calcite-type CdCO3, at 3 gigapascals; HSE06+BSE; binding energy of the lowest direct exciton: 0.973 eV; refractive index at 589 nm with excitons: 1.912; vs expt.: CdCO3 (calcite type, R-3c) at ambient pressure: refractive index = 1.828 (at 589 nm, in the basal plane)
RbSc2Cl7 (space group Cmmm, no. 65); PET-OMat-S (machine-learned potential); volume: 27.0 Å³/atom
SnSi6C (space group Pm, no. 6), (100) in-plane biaxial strain of -2.25%; GFN1-xTB (tight binding); lowest optical phonon at the zone centre (negative if imaginary): -40.81 cm⁻¹
CrSb2 (space group I4/mcm); HSE06; net moment: 1.19 μB/atom; vs expt.: saturation moment per atom = 0.4 μB (saturation moment)